Simulation summary

monoclinic Fe1 Mg3 O4 [C2/m, No. 12] / r2SCAN+U / bulk modulus B_0: 161 GPa [lab value: Mg0.75Fe0.25O (alloy, Fm-3m): bulk modulus 160 GPa (300 K, spin-crossover EOS refit)]